| Crystal | Space group | Case | Method | Remark | Result | experiment |
|---|---|---|---|---|---|---|
| Ti5SnC6 | C2/m | - | SevenNet-0 (machine-learned potential) | - | shear modulus (Hill average) 126.7 GPa; Young's modulus (Hill average) 322.2 GPa | - |
| tetragonal In2AlP2Sb | I-4m2 | +1.5% biaxial strain in the (001) plane | HSE06@PBE | - | computed smallest direct gap 0.868 eV | - |
| MgCdSn2O6 | R3 | +2% biaxial strain in the (0001) plane | SevenNet-l3i5 (machine-learned potential) | - | volume 12.9 Å³/atom | - |
| rhombohedral K2Co3ZrF12 | R-3m | - | PBE+U | - | net magnetic moment 0.17 μB/atom | - |
| orthorhombic MgFeAu | Amm2 | at 5 GPa | DFT-PBE | - | density of states at the Fermi level 0.696 states/eV per atom; spin polarisation near the Fermi level -52.73 %; largest spin moment on one atom 2.621 μB | - |
| orthorhombic H4CoO2Cl2 | Immm | - | AM05 | - | computed band gap 0.00 eV | - |
| rhombohedral GaBN2 | R3m | at 10 GPa | DFT (LDA) | - | computed smallest direct gap 3.649 eV | - |
| cubic Ag3Ni | Pm-3m | - | SevenNet-0 (machine-learned potential) | - | bulk modulus 90 GPa | - |
| K2WAgBr6 | Fm-3m | - | DFT-PBE | - | density of states within about 0.2 eV of the Fermi level 1.193 states/eV per atom | - |
| orthorhombic InVO4 | Cmmm | - | CHGNet 0.3.0 (machine-learned potential) | - | volume 11.7 Å³/atom | InVO4 (Cmcm): volume = 13.53 Å³/atom (diffraction) |
| tetragonal Hf2VTiO8 | P-4m2 | - | DFT-PBEsol | - | net magnetic moment 0.08 μB/atom | - |
| monoclinic Hf2CN | C2/m | - | DFT-PBEsol | - | density of states within about 0.4 eV of the Fermi level 0.204 states/eV per atom | - |
| hexagonal CoFe | P-6m2 | +6.75% shear strain between [0001] and [11-20] | DFT-r2SCAN | not the ground state | net magnetic moment 2.29 μB/atom | unstrained CoFe (Pm-3m): saturation moment per atom = 2.42 μB (ordered alloy) |
| trigonal Ta3Ti2WN6 | P3 | -1.2% biaxial strain in the (0001) plane | DFT-PBE | - | density of states within about 0.4 eV of the Fermi level 0.143 states/eV per atom; energy relative to the unstrained cell 6.872 meV/atom; mean in-plane stress, positive in tension -8.252 GPa | - |
| trigonal Hf3Nb3Al6C10 | P-3m1 | - | DFT-PBEsol | - | density of states within about 0.4 eV of the Fermi level 0.202 states/eV per atom | - |
| Ca3Ag3P2As | P-6 | - | DFT-PBEsol | - | lattice constant a 6.987 Å; lattice constant c 4.173 Å; density 5.465 g/cm³; mean distance to the nearest neighbour 2.734 Å; shortest distance from Ag to its first shell of neighbours 2.641 Å; longest distance from Ag to its first shell of neighbours 3.308 Å | - |